Computed values

1. B4N3P (R-3m), sheet, 5 layers: LDA calculated smallest direct gap 2.717 eV
2. ZnNaP (P4/nmm), (100) surface plane, t_film = 10.0 Å: PBE+D3 calculated smallest direct gap 0.672 eV
3. LaLi3CSe (P3m1), (11-20) surface plane, t_film = 10.1 Å: HSE06@PBE calculated smallest direct gap 1.817 eV
4. CsI (Fm-3m): LDA calculated smallest direct gap 3.821 eV [experiment: CsI (B2 (CsCl type), Pm-3m): band gap 6.4 eV (at zero pressure)]
5. Cd4PbSe5 (Imm2), (100) surface plane, t_film = 4.4 Å: optB88-vdW calculated smallest direct gap 2.052 eV
6. BiSnSbTe4 (R-3m), two-dimensional structure, thickness 1 layer: optB86b-vdW calculated smallest direct gap 0.848 eV
7. ordered Sn0.5Si0.5O2 (P-421m), (100) surface plane, t_film = 6.8 Å: HSE06+D3(BJ)-ATM calculated smallest direct gap 3.752 eV
8. B3 ZnO, (110) surface plane, t_film = 8.2 Å: HSE06@PBE calculated smallest direct gap 2.813 eV [experiment: bulk ZnO (zinc blende, F-43m): band gap 3.27 eV]
9. ferroelectric TaLiO3 (R3c), (11-20) surface plane, t_film = 7.8 Å: r²SCAN calculated smallest direct gap 3.604 eV [experiment: bulk TaLiO3 (R3c): smallest direct gap 4.9 eV (298 K)]
10. GeSi2 (C2/m): HSE06@PBE calculated smallest direct gap 1.683 eV
11. GaS (R-3m), two-dimensional structure, 2L: PBE0@PBE calculated smallest direct gap 3.569 eV [experiment: GaS (3-layer polytype, R-3m): band gap 2.55 eV (film, room-temperature photoluminescence)]
12. ordered Mg0.5Zn0.5O (P3m1), (11-20) surface plane, t_film = 6.5 Å: HSE06@PBE calculated smallest direct gap 4.003 eV [experiment: Mg0.5Zn0.5O (alloy, P63mc): band gap 4.5 eV (film)]
13. BaTe, (110) slab, thickness ~10 Å, Pb replacing the outermost Ba atoms: r²SCAN+rVV10 calculated smallest direct gap 1.081 eV
14. Sc2Se2Te (R3m): HSE06 calculated smallest direct gap 1.899 eV
15. B2NP (R3m): HSE06@PBE calculated smallest direct gap 2.296 eV
16. ordered In0.5Ga0.5Te (P63mc), two-dimensional structure, thickness 1 layer: HSE03 calculated smallest direct gap 1.998 eV